DFT results

BaMgMn2O6 in P-31m, (0001) surface by DFT (r2SCAN) => surface energy per unit area 0.75 J/m^2
HoCoNi2B2 in Cmmm by DFT (r2SCAN) => ρ 9.33 g/cm^3, E_compound − E_competing phases 33 meV/atom, N(E_F) 0.34 per eV per atom
LiCu₃Ge₂O₆ in No. 12 by DFT (r2SCAN) => net spin moment 0.00 μB/atom
RbKSi₆As₆ in No. 26 by hybrid DFT (HSE06) => computed band-gap energy 1.98 eV
M-fergusonite samarium tantalate by DFT (r2SCAN) => ρ 8.50 g/cm^3, E_compound − E_competing phases -65 meV/atom [experiment: density 8.55 g/cm³ (X-ray diffraction)]
NaC₆ in No. 166 by DFT (PBEsol) => logarithmic average phonon frequency ω_log 61.0 meV, λ_L (clean limit) 49 nm, ξ_0 (clean limit) 23 nm, superconducting gap anisotropy on the Fermi surface 73 %, λ × mean-squared phonon energy 7522 meV²
GeSe in R-3m by r2SCAN+rVV10 => compression modulus 32 GPa [experiment: GeSe (Pnma): bulk modulus 37.9 GPa]
FeSe2 in Pa-3, (221) surface, no spin by DFT (r2SCAN) => surface energy per unit area 1.17 J/m^2
Pt₂ThSe₄ in No. 88 by r2SCAN+D4 => net spin moment 0.00 μB/atom
W₃N₂ in No. 166, spin-orbit: if heavy by Eliashberg theory (on r2SCAN's linear response, with PBEsol's spin-orbit correction) => T_c from the isotropic Eliashberg equations using r2SCAN with any SOC correction applied 8.7 K, superconducting transition temperature from anisotropic Eliashberg theory 9.7 K, electron-phonon coupling constant λ 0.84, Allen-Dynes logarithmic average frequency ω_ln (r2SCAN, any SOC correction included) 19.8 meV, γ (r2SCAN, with SOC correction if any) 9.41 mJ/(mol K²), defect-free London length λ_L calculated with r2SCAN, including the spin-orbit correction if any 44 nm
Tl₃Nb₄O₈ in No. 187 by DFT (r2SCAN) => V/N 14.9 Å^3/atom
Au₃NbTe₄ in No. 10 by r2SCAN+rVV10 => maximum local magnetic moment 0.74 μB, μ_0M 0.00 T, Fermi-level spin polarization magnitude 0.00 %, energy of the lowest non-ferromagnetic order relative to the ferromagnetic state -33 meV per magnetic atom
Ca3YO4 in C2/m by DFT (r2SCAN) => compression modulus 127 GPa
RbNaAl2Bi2Sb6 in Pmn21, temperature: 600, bands: hse06, carriers: electrons, doping: 19 by perturbation theory (r2SCAN) => ε_∞ used in AMSET 12.9
NaLi₂YP₂ in No. 164 by TASK => computed band-gap energy 1.36 eV
Be₂GeSiP₄ in No. 82, temperature: 300 by Boltzmann equation in r2SCAN => orientationally averaged κ_lat at 300 K from r2SCAN 76.7 W m-1 K-1, smallest principal value of the lattice thermal conductivity tensor at 300 K from the Boltzmann transport equation with r²SCAN 74.04 W m-1 K-1, max/min LTC anisotropy at 300 K (DFT-r2SCAN + BTE) 1.05, r2SCAN BTE mode-averaged phonon linewidth normalized by frequency at 300 K 0.25 %, proportion of κ_L due to wave-like phonon tunnelling at 300 K (Boltzmann equation, r2SCAN) 0.10 %